DFT results

With r2SCAN+U, we obtain for the cadmium manganese oxide Cd₂Mn₃O₈ (#12) an ω_max of 716 cm⁻¹, a maximum longitudinal phonon frequency at the Gamma point of 696 cm⁻¹, a mean vibrational frequency of 387 cm⁻¹, a Debye temperature from the mean phonon frequency of 743 K, a width of the widest forbidden frequency range between phonon bands of 0 cm⁻¹ and a vibrational zero-point energy of 72.1 meV/atom.

With DFT-r2SCAN, we obtain for the bismuth platinum aluminum oxide BiPtAlO₆ (#163) (remark: may be too low, without LO-TO splitting) an ω_max of 660 cm⁻¹.

Calculations on MgNiSiO4 (Pnma) with r2SCAN+U yield an ω_max of 1050 cm⁻¹, a maximum longitudinal phonon frequency at the Gamma point of 1050 cm⁻¹, a mean vibrational frequency of 451 cm⁻¹, a Debye temperature from the mean phonon frequency of 865 K, a width of the widest forbidden frequency range between phonon bands of 207 cm⁻¹ and a vibrational zero-point energy of 83.8 meV/atom.

With r2SCAN+rVV10, we obtain for ordered MoTe₁.₅Se₀.₅ (#156) an ω_max of 319 cm⁻¹, a maximum longitudinal phonon frequency at the Gamma point of 319 cm⁻¹, a mean vibrational frequency of 169 cm⁻¹, a Debye temperature from the mean phonon frequency of 324 K, a width of the widest forbidden frequency range between phonon bands of 32 cm⁻¹ and a vibrational zero-point energy of 31.4 meV/atom.

Calculations on monoclinic praseodymium aluminum borate with DFT-r2SCAN yield an ω_max of 1488 cm⁻¹, a maximum longitudinal phonon frequency at the Gamma point of 1488 cm⁻¹, a mean vibrational frequency of 579 cm⁻¹, a Debye temperature from the mean phonon frequency of 1111 K, a width of the widest forbidden frequency range between phonon bands of 164 cm⁻¹ and a vibrational zero-point energy of 107.8 meV/atom.

With r2SCAN+U, we obtain for NiV(PO4)2 (P21/m) an ω_max of 1297 cm⁻¹, a maximum longitudinal phonon frequency at the Gamma point of 1296 cm⁻¹, a mean vibrational frequency of 500 cm⁻¹, a Debye temperature from the mean phonon frequency of 959 K, a width of the widest forbidden frequency range between phonon bands of 159 cm⁻¹ and a vibrational zero-point energy of 93.0 meV/atom.

With DFT-r2SCAN, we obtain for ferroelectric orthorhombic hafnium oxide an ω_max of 789 cm⁻¹, a maximum longitudinal phonon frequency at the Gamma point of 789 cm⁻¹, a mean vibrational frequency of 367 cm⁻¹, a Debye temperature from the mean phonon frequency of 705 K, a width of the widest forbidden frequency range between phonon bands of 0 cm⁻¹ and a vibrational zero-point energy of 68.3 meV/atom. In the lab, HfO2 (P21/c) shows a Debye temperature of 484 K (polycrystal, from elastic constants, from sonic-resonance elastic moduli).

With DFT-r2SCAN, we obtain for high-pressure δ-vanadium pentoxide an ω_max of 1008 cm⁻¹, a maximum longitudinal phonon frequency at the Gamma point of 1008 cm⁻¹, a mean vibrational frequency of 427 cm⁻¹, a Debye temperature from the mean phonon frequency of 819 K, a width of the widest forbidden frequency range between phonon bands of 0 cm⁻¹ and a vibrational zero-point energy of 79.4 meV/atom.

With DFT-r2SCAN, we obtain for Fe2P-type dimanganese phosphide (#189) an ω_max of 443 cm⁻¹, a mean vibrational frequency of 239 cm⁻¹, a Debye temperature from the mean phonon frequency of 459 K, a width of the widest forbidden frequency range between phonon bands of 42 cm⁻¹, a vibrational zero-point energy of 44.5 meV/atom and a constant-volume specific heat capacity at 298 K of 0.471 kJ/(kg K).

Calculations on the magnesium rhodium tin oxide MgRh₂SnO₆ (#146) with DFT-r2SCAN yield an ω_max of 658 cm⁻¹, a maximum longitudinal phonon frequency at the Gamma point of 658 cm⁻¹, a mean vibrational frequency of 396 cm⁻¹, a Debye temperature from the mean phonon frequency of 760 K, a width of the widest forbidden frequency range between phonon bands of 41 cm⁻¹ and a vibrational zero-point energy of 73.7 meV/atom.

Calculations on NbSiO₄ (#141) with DFT-r2SCAN yield an ω_max of 1131 cm⁻¹, a maximum longitudinal phonon frequency at the Gamma point of 1124 cm⁻¹, a mean vibrational frequency of 483 cm⁻¹, a Debye temperature from the mean phonon frequency of 926 K, a width of the widest forbidden frequency range between phonon bands of 209 cm⁻¹ and a vibrational zero-point energy of 89.8 meV/atom.

With r2SCAN+rVV10, we obtain for HgCdTe2 (Pnma) an ω_max of 182 cm⁻¹, a mean vibrational frequency of 87 cm⁻¹, a Debye temperature from the mean phonon frequency of 168 K, a width of the widest forbidden frequency range between phonon bands of 16 cm⁻¹, a vibrational zero-point energy of 16.3 meV/atom and a constant-volume specific heat capacity at 298 K of 0.172 kJ/(kg K).

Calculations on the barium zinc arsenide BaZn₂As₂ (#70) with r2SCAN+rVV10 yield an ω_max of 238 cm⁻¹, a mean vibrational frequency of 130 cm⁻¹, a Debye temperature from the mean phonon frequency of 249 K, a width of the widest forbidden frequency range between phonon bands of 0 cm⁻¹, a vibrational zero-point energy of 24.1 meV/atom and a constant-volume specific heat capacity at 298 K of 0.287 kJ/(kg K).

Calculations on manganese silicon telluride (Mn₃Si₂Te₆) (#163) with r2SCAN+rVV10 yield an ω_max of 481 cm⁻¹, a mean vibrational frequency of 147 cm⁻¹, a Debye temperature from the mean phonon frequency of 282 K, a width of the widest forbidden frequency range between phonon bands of 126 cm⁻¹, a vibrational zero-point energy of 27.4 meV/atom and a constant-volume specific heat capacity at 298 K of 0.262 kJ/(kg K). In experiments on it, the Debye temperature is 159 K (trigonal, single crystal, calorimetric, heat-pulse relaxation calorimetry).

With r2SCAN+rVV10, we obtain for GaSiSe (#166) an ω_max of 515 cm⁻¹, a mean vibrational frequency of 221 cm⁻¹, a Debye temperature from the mean phonon frequency of 425 K, a width of the widest forbidden frequency range between phonon bands of 80 cm⁻¹, a vibrational zero-point energy of 41.2 meV/atom and a constant-volume specific heat capacity at 298 K of 0.376 kJ/(kg K).

With r2SCAN+rVV10, we obtain for CsAlN₄H₈ (#85) an ω_max of 3561 cm⁻¹, a mean vibrational frequency of 1103 cm⁻¹, a Debye temperature from the mean phonon frequency of 2116 K, a width of the widest forbidden frequency range between phonon bands of 1844 cm⁻¹, a vibrational zero-point energy of 205.1 meV/atom and a constant-volume specific heat capacity at 298 K of 0.798 kJ/(kg K).

With DFT-r2SCAN, we obtain for the lanthanum indium chromium sulfide La₃InCrS₇ (#1) an ω_max of 366 cm⁻¹, a maximum longitudinal phonon frequency at the Gamma point of 366 cm⁻¹, a mean vibrational frequency of 179 cm⁻¹, a Debye temperature from the mean phonon frequency of 344 K, a width of the widest forbidden frequency range between phonon bands of 28 cm⁻¹ and a vibrational zero-point energy of 33.3 meV/atom.

Calculations on Ta₈W intermetallic (#139) with DFT-r2SCAN yield an ω_max of 174 cm⁻¹, a mean vibrational frequency of 125 cm⁻¹, a Debye temperature from the mean phonon frequency of 240 K, a width of the widest forbidden frequency range between phonon bands of 0 cm⁻¹, a vibrational zero-point energy of 23.2 meV/atom and a constant-volume specific heat capacity at 298 K of 0.133 kJ/(kg K).

With DFT-r2SCAN, we obtain for LaTeO₄F (#12) an ω_max of 903 cm⁻¹, a maximum longitudinal phonon frequency at the Gamma point of 903 cm⁻¹, a mean vibrational frequency of 312 cm⁻¹, a Debye temperature from the mean phonon frequency of 599 K, a width of the widest forbidden frequency range between phonon bands of 303 cm⁻¹ and a vibrational zero-point energy of 58.1 meV/atom.

With DFT-r2SCAN, we obtain for Rh₂Sn intermetallic (#62) an ω_max of 235 cm⁻¹, a mean vibrational frequency of 147 cm⁻¹, a Debye temperature from the mean phonon frequency of 282 K, a width of the widest forbidden frequency range between phonon bands of 0 cm⁻¹, a vibrational zero-point energy of 27.3 meV/atom and a constant-volume specific heat capacity at 298 K of 0.220 kJ/(kg K).

Calculations on Cd₃SeS₂ (#43) with r2SCAN+rVV10 yield an ω_max of 297 cm⁻¹, a maximum longitudinal phonon frequency at the Gamma point of 297 cm⁻¹, a mean vibrational frequency of 158 cm⁻¹, a Debye temperature from the mean phonon frequency of 303 K, a width of the widest forbidden frequency range between phonon bands of 52 cm⁻¹ and a vibrational zero-point energy of 29.4 meV/atom.

With DFT-r2SCAN, we obtain for RhPSe (#198) an ω_max of 412 cm⁻¹, a maximum longitudinal phonon frequency at the Gamma point of 408 cm⁻¹, a mean vibrational frequency of 253 cm⁻¹, a Debye temperature from the mean phonon frequency of 486 K, a width of the widest forbidden frequency range between phonon bands of 84 cm⁻¹ and a vibrational zero-point energy of 47.1 meV/atom.

Calculations on the barium silver antimonide Ba₂AgSb (#225) with r2SCAN+rVV10 yield an ω_max of 123 cm⁻¹, a maximum longitudinal phonon frequency at the Gamma point of 123 cm⁻¹, a mean vibrational frequency of 70 cm⁻¹, a Debye temperature from the mean phonon frequency of 134 K, a width of the widest forbidden frequency range between phonon bands of 0 cm⁻¹ and a vibrational zero-point energy of 13.0 meV/atom.

Calculations on the aluminum chromium sulfide Al₂CrS₄ (#2) with DFT-r2SCAN yield an ω_max of 477 cm⁻¹, a maximum longitudinal phonon frequency at the Gamma point of 471 cm⁻¹, a mean vibrational frequency of 253 cm⁻¹, a Debye temperature from the mean phonon frequency of 485 K, a width of the widest forbidden frequency range between phonon bands of 0 cm⁻¹ and a vibrational zero-point energy of 47.0 meV/atom.